Simulation summary

With HSE, we obtain for CsCrTe2 (R3m) (-0.5% biaxial strain in the (0001) plane) a net magnetic moment μ of 0.75 Bohr magnetons per atom.

With WC, we obtain for HgCoC4N4Se4 (#82) a net magnetic moment μ of 0.21 Bohr magnetons per atom.

Calculations on FeRh4ZnPb2 (P4/mmm) with HSE12 yield a net magnetic moment μ of 0.49 Bohr magnetons per atom.

With MGGAC, we obtain for Heusler Co2MnGa (Fm-3m) (-2.4% uniaxial strain along [110], other dimensions held) a net magnetic moment μ of 1.08 Bohr magnetons per atom. Experimentally, unstrained Co2MnGa (L21 full Heusler (Cu2MnAl type), Fm-3m) has a saturation moment per atom of 1.012 μB (magnetometry).

Calculations on MoCo3Si2 (P4/mmm) with PBEsol+SOC yield a net magnetic moment μ of 0.26 Bohr magnetons per atom.

Calculations on Mn3P4 (#71) with r²SCAN yield a net magnetic moment μ of 0.69 Bohr magnetons per atom.

With MS2, we obtain for dimanganese nitride (#58) ((001)-plane biaxial strain: +2%, cell clamped out of plane) a net magnetic moment μ of 1.63 Bohr magnetons per atom.

With HISS, we obtain for Zr2OsCo (#166) (biaxial ε_∥ = +1.5%, (110) plane) (remark: not the ground state) a net magnetic moment μ of 0.00 Bohr magnetons per atom.

With r²SCAN, we obtain for Ag2CuF4 (#64) (biaxial ε_∥ = -0.5%, (001) plane) a net magnetic moment μ of 0.14 Bohr magnetons per atom.

With TASK, we obtain for Fe2Al3 (#164) (in the Fe2Ga3 lattice) a net magnetic moment μ of 0.88 Bohr magnetons per atom.

With r²SCAN, we obtain for NaCrHfTe4 (#8) a net magnetic moment μ of 0.43 Bohr magnetons per atom.

Calculations on AuNi2VS4 (#111) (in the AgNi2VS4 lattice) with r²SCAN yield a net magnetic moment μ of 0.25 Bohr magnetons per atom.

Calculations on CoPt (P4/nmm) with WC yield a net magnetic moment μ of 1.03 Bohr magnetons per atom. In the lab, CoPt (tetragonal, P4/mmm) shows a saturation moment per atom of 1.18 μB.

With r²SCAN, we obtain for Ti2CrPt9 (#123) (biaxial ε_∥ = -3%, (110) plane) a net magnetic moment μ of 0.29 Bohr magnetons per atom.

With r²SCAN, we obtain for SrV2MoO8 (#12) ((010)-plane biaxial strain: -2.25%, cell clamped out of plane) a net magnetic moment μ of 0.17 Bohr magnetons per atom.

Calculations on MnPd (#123) (pressure: 6 GPa) with HSE (remark: not the ground state) yield a net magnetic moment μ of 2.37 Bohr magnetons per atom.